Calculated properties

* Y4ScS4 (yttrium scandium sulfide) [I4/m, #87], In dopant on a Sc site (In_Sc), 1 of 4 replaced: HISS average DOS within approximately ±0.4 eV of the Fermi level 0.419 states/eV per atom
* Ta-Ru-Rh-Al compound TaRu2RhAl2 [P4mm, #99], neutral Ta vacancy (V_Ta) (8-fold site), pure-element reservoirs, 48-atom supercell: r2SCAN meta-GGA (remark: doubtful) ΔEf 4.05 eV
* PuPd2Si2 (plutonium palladium silicide) [Fmmm, #69], neutral interstitial N (N_i), pure-element reservoirs, 30-atom supercell: DFT (PBEsol) ΔEf -0.84 eV
* Y-Pd-Tl compound YPdTl [P31m, #157], neutral antisite Y on the Pd sublattice (Y_Pd) (next to 3 Tl and 6 Y), pure-element reservoirs, 27-atom supercell: PET-OMat-S (machine-learned potential) ΔEf 3.04 eV
* ScPdP [P31m], Au substituting for Pd, 1 in 9: PET-OMat-S (machine-learned potential) ΔE_sub 1.12 eV
* SrIn2SnO6, (11-20) film, about 11 Å thick (on the ordered crystal's own axes), with Se for the outermost O: r2SCAN meta-GGA theoretical bandgap 2.01 eV
* Ti4Co7Ge3Si3 [R3m], neutral Ti vacancy (12-fold site), 34-atom cell, from the pure elements: DFT (PBEsol) ΔEf 3.15 eV
* CuSiO3 [Pmma], V substituting for Si, 1 in 8: HSE06 hybrid DFT (remark: not the ground state) theoretical ε(lowest unoccupied) − ε(highest occupied) 2.471 eV, net spin magnetisation per cell 9 μ_B, max. atomic spin moment ms 0.799 μ_B
* Ba2OHI, (100)-oriented slab, roughly 12 angstroms thick, using the ordered phase's crystallographic axes, outermost barium atoms replaced by lead: sX-LDA ionization energy 5.11 eV
* Nb-Rh-Pt compound NbRh2Pt [P4/mmm, #123], Ta dopant on a Nb site (Ta_Nb), 1 of 8 replaced: HSE06 hybrid DFT average DOS within approximately ±0.4 eV of the Fermi level 0.457 states/eV per atom
* ScCuGe (scandium copper germanide) [P-62m, #189], (10-10) surface plane, 5.6 Å thin film: DFT (PBEsol) average DOS within approximately ±0.2 eV of the Fermi level 0.473 states/eV per atom
* HfTi3VN5 (hafnium titanium vanadium nitride) [Cm, #8], neutral interstitial H (H_i), 30-atom supercell: PBEsol+DMFT largest persistent d-electron local moment in the paramagnet 0.932 μ_B, maximum instantaneous local moment of a d shell 1.991 μ_B
* Sc6IrCo5 [Cmmm], (010) surface, 6.6 Å film: r2SCAN+rVV10 (remark: doubtful) total magnetic moment per atom 0.23 Bohr magnetons per atom
* ordered MnAl0.75Ga2.25 [P2/m, #10]: MACE-MPA-0 (machine-learned potential) polycrystalline transverse sound velocity 2.799 km/s, Debye temperature from elastic constants 364.1 K
* (110)-oriented ordered Ga0.5Al0.5Sb surface [I-42d, #122], 8.7 Å thin film: r2SCAN meta-GGA surface energy γ 0.60 J m⁻²
* Mg4ScSe5 (magnesium scandium selenide) [I4/mmm, #139], (100) surface plane, 7.7 Å thin film: SOGGA average DOS within approximately ±0.2 eV of the Fermi level 0.457 states/eV per atom
* Sc-Pd-Cu compound ScPd2Cu, (100)-oriented slab, thickness ≈ 10 Å, indexed as {110} in the underlying tetragonal cell, Mn substituted for the outermost Cu: DFT (PBEsol) avg. NN distance rNN 2.690 angstrom, thickness d from the bottommost to the topmost atom 8.475 angstrom, separation between a replacement atom and the closest atom in the rest of the thin film 2.676 angstrom
* Y3Te2Se [I4/mmm], (110) surface, 11.8 Å film: DFT (PBEsol) surface energy γ 0.42 J m⁻²
* Co4InSe8 (cobalt indium selenide) [F-43m, #216], Bi dopant on an In site (Bi_In), 1 of 4 replaced: HSE06 hybrid DFT ΔE_sub 1.49 eV
* Zr3S (zirconium sulfide) [I-4, #82], (110) surface plane, 15.2 Å thin film: r2SCAN meta-GGA surface energy γ 1.58 J m⁻²
* fluorite-type CoSi2 [Fm-3m, #225], In dopant on a Co site (In_Co), 1 of 16 replaced: HSE06 hybrid DFT ΔE_sub 3.71 eV
* Al5S8 (aluminum sulfide) [F-43m, #216], (001) surface plane, 14.7 Å thin film: MVS work function 6.44 eV
* Pb2Sn4S3Se3 [P-3m1, #164]: HSE12 theoretical bandgap 0.16 eV
* LaFeSi2 [Cmcm], (001) surface, 6.0 Å film: r2SCAN meta-GGA (remark: doubtful: it includes the strain energy of another functional's geometry) surface energy γ 1.25 J m⁻²
* AlGa3Si2O10 [Cm]: r2SCAN meta-GGA mean electronic dielectric constant ε∞ 3.321, directionally averaged long-wavelength refractive index 1.822
* ScHfAg [Pnma]: r2SCAN+SOC atomic volume 20.8 Å3/atom
* Zr-Co-Zn compound ZrCo2Zn [P4/mmm, #123], neutral Co vacancy (V_Co), pure-element reservoirs, 32-atom supercell: MACE-MPA-0 (machine-learned potential) ΔEf 0.83 eV
* (11-20)-oriented GeC surface [P-6m2, #187], 8.0 Å thin film: HSE06 hybrid DFT theoretical bandgap 0.00 eV
* L12 PtNi3, Ga dopant on a Pt site (Ga_Pt), 1 of 8 replaced: r2SCAN meta-GGA average DOS within approximately ±0.4 eV of the Fermi level 1.002 states/eV per atom, spin polarization P close to the Fermi level -67.10 %, max. atomic spin moment ms 0.853 μ_B
* beta-MoB2 [R-3m], V substituting for Mo, 1 in 8: r2SCAN+rVV10 ΔE_sub -0.68 eV
* Zr2WSi2 (zirconium tungsten silicide) [P4/mbm, #127], (100) surface plane, 10.0 Å thin film: r2SCAN meta-GGA work function 3.91 eV
* (010)-oriented gamma-CsPbI3 surface [Pnma, #62], 9.5 Å thin film: DFT (PBEsol) ionization energy 5.67 eV; vs experiment: CsPbI3 (orthorhombic perovskite, Pnma): ionisation energy = 6.25 eV (film, UPS with fitted band onset)